First-principles data

2H-SiC (P63mc), started as wurtzite; PBE; calculated smallest direct gap: 3.942 eV [measured: SiC (3C, F-43m): smallest direct gap = 6.0 eV (298 K)]
elpasolite Cs2NaBiF6; PBEsol+D3(BJ); calculated smallest direct gap: 5.195 eV
ordered PbZr$_{0.5}$Hf$_{0.5}$O$_{3}$ (R3m); HSE06@PBE; calculated smallest direct gap: 4.096 eV
ordered Al$_{0.75}$Ga$_{0.25}$As (P$\bar{4}$3m); PBEsol; calculated smallest direct gap: 1.229 eV [measured: Al0.75Ga0.25As (alloy, F-43m): smallest direct gap = 2.42 eV (300 K, Schottky barrier photoresponse)]
beta-gallium monoselenide (P6$_{3}$/mmc), +2.4% biaxial strain parallel to (0001); GW (G₀W₀@PBE); calculated smallest direct gap: 1.114 eV [measured: unstrained GaSe (P63/mmc): smallest direct gap = 1.97 eV (powder, diffuse reflectance)]
BaSeO4 (F-43m); HSE06@PBE; calculated smallest direct gap: 5.245 eV
ordered AlP$_{0.25}$As$_{0.75}$ (Pmm2); GW (G₀W₀@PBE); calculated smallest direct gap: 2.064 eV
LiAsF$_{6}$ (lithium hexafluoroarsenate(V)) (R$\bar{3}$), ε = -3% along [11$\bar{2}$0], all other strain components zero; PBE; calculated smallest direct gap: 5.137 eV